With r2SCAN meta-GGA, we obtain for YFe3CoB4 [P21/m] (spin polarisation off) a bulk modulus B0 of 251 GPa. Calculations on UO2(OH) [I4/m] with r2SCAN+U yield a bulk modulus B0 of 50 GPa. With r2SCAN meta-GGA, we obtain for GdBO3 [P-1] a bulk modulus B0 of 103 GPa. In experiments on GdBO3 (monoclinic pseudo-vaterite, C2/c), the bulk modulus is 170 GPa (nanostructure, 300 K, synchrotron powder XRD in diamond anvil cell). With DFT (PBE), we obtain for V2SnC MAX phase [P63/mmc] a bulk modulus B0 of 137 GPa. With r2SCAN meta-GGA, we obtain for BaHgPb [P-3m1] a bulk modulus B0 of 31 GPa. Calculations on Ti2ReB3 [Cmcm] with r2SCAN meta-GGA yield a bulk modulus B0 of 278 GPa. Calculations on CoPt3O4 [C2/m] with r2SCAN+U yield a bulk modulus B0 of 182 GPa. With r2SCAN+rVV10, we obtain for NdTcB2O8 [P-1] (spin polarisation off) a bulk modulus B0 of 28 GPa. Calculations on LaGdPt [Pnma] with r2SCAN meta-GGA yield a bulk modulus B0 of 63 GPa. With r2SCAN meta-GGA, we obtain for RuRh2AgZn4 [I4/mmm] a bulk modulus B0 of 178 GPa. Calculations on CuAgZn2 [Fm-3m] with r2SCAN meta-GGA yield a bulk modulus B0 of 120 GPa. Calculations on AlF3 [Im-3] with r2SCAN meta-GGA yield a bulk modulus B0 of 54 GPa. In experiments on AlF3 (R-3c), the bulk modulus is 53.06 GPa (powder, 295 K, diamond-anvil X-ray diffraction). Calculations on Ni6AlSi2 [P-62m] with DFT (PBE) yield a bulk modulus B0 of 186 GPa. With r2SCAN+rVV10, we obtain for Tl2TiF6 [P-3m1] a bulk modulus B0 of 40 GPa. Calculations on ScBH [R-3m] with DFT (PBE) yield a bulk modulus B0 of 142 GPa. With r2SCAN meta-GGA, we obtain for Pt2Sb [I4/mmm] a bulk modulus B0 of 169 GPa. Calculations on TmAlO3 [Pnma] with DFT (PBE) yield a bulk modulus B0 of 198 GPa. With r2SCAN meta-GGA, we obtain for GaVO4 [C2/m] a bulk modulus B0 of 160 GPa. Calculations on Na4Be3Si3As2 [Pmm2] with r2SCAN+rVV10 yield a bulk modulus B0 of 48 GPa. Calculations on LiPt2Zn [I4/mmm] with r2SCAN+rVV10 yield a bulk modulus B0 of 156 GPa. With r2SCAN meta-GGA, we obtain for LaRhZn2 [Pnma] a bulk modulus B0 of 86 GPa. With DFT (PBE), we obtain for VFe2B [Fm-3m] a bulk modulus B0 of 282 GPa. Calculations on Dy2PtAu3In2 [R3m] with DFT (PBE) yield a bulk modulus B0 of 96 GPa. Calculations on Na2BeCl4 [P21/m] with DFT (PBE) yield a bulk modulus B0 of 18 GPa.